DFT results

Calculations on ordered PdGe0.25Si0.75 (R3, No. 146) with PBE yield a cell length a of 6.876 Å and a c-axis lattice parameter of 8.777 Å. When W0.5Mo0.5Se2 (monolayer, P63/mmc) is measured, the optical gap is 1.65 eV (monolayer, 12 K, photoluminescence). With HSE06, we obtain for ordered W0.5Mo0.5Se2 (Pmmn, No. 59) a calculated Eg of 1.28 eV.